CdI2-type GeI₂, r2SCAN+rVV10 optimized structure by HSE06 => calculated band gap 2.58 eV; vs experiment: band gap = 2.59 eV (optical measurement)